Simulation summary

PBEsol predicts that In_{Si} in orthorhombic WHfSi (Pnma, orthorhombic) (1 in 8) has a substitution energy of 2.70 eV. r2SCAN+SOC gives the (001) surface plane of orthorhombic W2Ta3C5 (Immm, orthorhombic) (15.5 Å film) a calculated band gap of 0.00 eV. r2SCAN predicts that Pd_{Fe}[0] in tetragonal Pd3Fe (I4/mmm, tetragonal) (32-atom cell) has a density of states within about 0.4 eV of the Fermi level of 0.731 states/eV per atom, a spin polarisation near the Fermi level of -38.28 %, a net spin moment of the cell of 30.73 μB and a largest spin moment on one atom of 3.480 μB. LDA gives Ga_{Pd} in CsCl-type AlPd (12.5% Ga) a density of states within about 0.4 eV of the Fermi level of 0.274 states/eV per atom. SevenNet-l3i5 (machine-learned potential) predicts that the (100) surface plane of tetragonal CuRh (I4_1/amd, tetragonal) (11.1 Å film) has a surface energy of 1.63 J/m². HISS gives Ca3CuN2S (P4/mmm) a net moment of 0.14 μB per atom. r2SCAN gives the (0001) surface plane of rhombohedral Bi2S3 (R-3c, rhombohedral) (6.2 Å film) a surface energy of 0.33 J/m². r2SCAN gives the (11-20) surface plane of hcp Ni (7.3 Å film) (remark: doubtful: it includes the strain energy of another functional's geometry) a surface energy of 2.32 J/m². When Ni (Fm-3m) is measured, the mean surface energy is 1.82 J/m². r2SCAN predicts that the (101) surface plane of tetragonal Al2BaSi2 (I4/mmm, tetragonal) (12.0 Å film) (remark: doubtful: it includes the strain energy of another functional's geometry) has a surface energy of 0.76 J/m². r2SCAN+rVV10 predicts that rhombohedral Al3Ga2PAs4 (R3m, rhombohedral) (remark: doubtful) has a mean electron mass of 0.16 electron masses. LDA gives monoclinic Mo2SSe2Te (Cm, monoclinic) (remark: doubtful) a mean electron mass of 0.58 electron masses. r2SCAN predicts that monoclinic TiSc5As6 (C2/m, monoclinic) has a calculated band gap of 0.00 eV. vdW-DF2 gives the (010) surface of CoAsS (Pmn21) (4.5 Å film) a work function of 4.70 eV. AM05 gives the (100) surface plane of tetragonal PdKCsH4 (I-4m2, tetragonal) (12.1 Å film) a calculated smallest direct gap of 2.785 eV. PBEsol predicts that hexagonal SnCa3 (P6_3/mmc, hexagonal) has a lowest optical phonon at the zone centre (negative if imaginary) of -33.57 cm⁻¹. r2SCAN gives As substituting for Se in Ba2Zn2O2SeTe (P3m1) (1 in 4) a lattice constant a of 4.234 Å, a lattice constant c of 12.63 Å, a mean distance from the doped site to its 3 nearest neighbours of 2.491 Å and a change in volume per atom of 0.239 %. HSE06 predicts that the (100) surface plane of tetragonal GaPd2SrSi (P4/nmm, tetragonal) (6.4 Å film) has a density of states within about 0.2 eV of the Fermi level of 0.435 states/eV per atom. r2SCAN gives Mg_{In}[0] (6-fold site) in rhombohedral In4CdMgO8 (R3m, rhombohedral) (28-atom cell, from the pure elements) a defect formation energy of -0.34 eV. PBEsol predicts that V_{N}[0] (next to 2 Ga and 4 Sc) in monoclinic GaScN2 (C2/m, monoclinic) (32-atom cell, from the pure elements) has a defect formation energy of 3.21 eV. HSE12s predicts that the (110) surface plane of tetragonal Pd3MoHf4 (P4/mmm, tetragonal) (11.5 Å film) (remark: doubtful: it includes the strain energy of another functional's geometry) has a surface energy of 1.82 J/m². HSE06 predicts that W_{Ge} in thortveitite-type Sc2Ge2O7 (C2/m, monoclinic) (1 in 6) has a lattice constant a of 6.534 Å, a lattice constant b of 8.754 Å, a lattice constant c of 5.006 Å, a mean distance from the doped site to its 4 nearest neighbours of 1.903 Å and a change in volume per atom of 1.946 %. HSE06 gives the (100) surface plane of orthorhombic GaAgS2 (Pmn2_1, orthorhombic) (7.8 Å film) an electron affinity of 3.81 eV. MACE-MPA-0 (machine-learned potential) predicts that Cu_{i}[0] in rhombohedral Sc3LaO6 (R3, rhombohedral) (40-atom cell, from the pure elements) has a defect formation energy of 2.79 eV. HSE06 predicts that tetragonal AlInZr2 (I-4m2, tetragonal) has a density of states within about 0.4 eV of the Fermi level of 0.389 states/eV per atom. r2SCAN predicts that ScCo4Al8 (I4/mmm) has a lattice constant a of 8.378 Å and a lattice constant c of 5.028 Å. SCAN+rVV10 predicts that stannite CdCu2GeSe4 has a calculated band gap of 0.00 eV. Measurements on it find a band gap of 1.2 eV (α, stannite type). B1WC gives chalcopyrite AlAgSe2 (I-42d, tetragonal) a calculated band gap of 2.22 eV. In the lab, it shows a band gap of 2.7 eV (powder, diffuse reflectance). HISS gives a (110)-oriented film of Ir8Mg (about 12 Å thick ({100} on the underlying cubic axes), with Co for the outermost Ir) a net moment of 1.09 μB per atom. r2SCAN predicts that Ba_{La} in monoclinic RhLaSi2 (C2/c, monoclinic) (1 in 8) has a density of states within about 0.4 eV of the Fermi level of 0.512 states/eV per atom. PBEsol predicts that hexagonal Mo2NbC3 (P-62c, hexagonal) has an energy of formation of -0.22 eV per atom. PBEsol gives the (110) surface plane of tetragonal NiCo2Fe2 (I4mm, tetragonal) (3.5 Å film) a calculated band gap of 0.00 eV. PBEsol gives the (110) surface plane of cubic W2NbTa (Fm-3m, cubic) (6.8 Å film) a surface energy of 3.17 J/m².